Simulation summary

Ruddlesden-Popper Sr2ZrO4 (I4/mmm, #139); r²SCAN; magnetic moment 0.00 μB/atom
orthorhombic BaY2O4 (Cmcm, #63); r²SCAN; magnetic moment 0.00 μB/atom
LaAuO3 (C2/m); HSE06; calculated band gap 3.59 eV
monoclinic Ta2V3Os3 (C2, #5), spin polarisation off; r²SCAN; volume 14.8 Å³/atom
diaspore (AlO(OH)); HSE06; calculated band gap 7.68 eV
tetragonal Tl2ZnF4 (I4/mmm, #139); HSE06; formation energy -2.09 eV/atom
CrU2N3 (Immm), no spin; r²SCAN; volume 12.3 Å³/atom
orthorhombic FeTa2O6 (Fddd, #70); PBE; largest atomic moment 3.33 μB; magnetisation 0.40 T; size of the spin polarisation at Fermi level 100 %; lead of parallel spins over the best other order 0.0 meV per magnetic atom [experimental value: FeTa2O6 (P42/mnm): ordered moment 4.08 μB (for Fe)]
rhombohedral RbEuV2O7 (R3, #146); r²SCAN; formation energy -2.74 eV/atom
monoclinic K4V2O7 (C2/m, #12); r²SCAN; volume 18.8 Å³/atom
tetragonal Ni2Te (P4/nmm, #129); r2SCAN+rVV10; density 8.92 g/cm³; energy above competing phases 97 meV/atom; cohesive energy 4.15 eV/atom; states at Fermi level 0.78 per eV per atom
CaSm2BeO5 (Pnma); HSE06 (remark: 4f levels left out); calculated least direct gap 4.54 eV
rhombohedral Ti3O (R-3m, #166); PBEsol; volume 13.1 Å³/atom [experimental value: Ti3O (P-31c): volume 13.72 Å³/atom (diffraction)]
CuF3 (R-3c); r²SCAN; magnetic moment 0.00 μB/atom
tetragonal BaNd2PtO5 (P4/mbm, #127); PBE; density 8.36 g/cm³; energy above competing phases -4 meV/atom
hexagonal LiBaAs (P-6m2, #187); DD-RSH-CAM with spin-orbit coupling; calculated excess of the least direct gap over the band gap by DD-RSH-CAM 0.00 eV
rhombohedral BaHf(BO3)2 (R-3m, #166); r²SCAN; density 5.54 g/cm³; energy above competing phases 8 meV/atom; cohesive energy 6.98 eV/atom
rhombohedral NaMnCl4 (R-3, #148), element: Mn; PBEsol+U+V (U and V by linear response); largest moment of an atom by PBEsol+U+V 3.95 μB
orthorhombic LiCaSb (Pnma, #62); PBE; formation energy -0.96 eV/atom
monoclinic K5Co2S6 (C2/m, #12); r²SCAN; formation energy -0.98 eV/atom
Cs3Fe2W9O30 (P1); r2SCAN+U; shear modulus 44 GPa; Young's modulus 116 GPa
orthorhombic Li2Ca2La2Te5 (Imm2, #44); PBE; volume 30.4 Å³/atom
rhombohedral Bi3O3(BO3) (R-3, #148); r²SCAN; volume 14.9 Å³/atom
tetragonal KNi4Te4 (I4/mmm, #139); r2SCAN+rVV10; volume 22.3 Å³/atom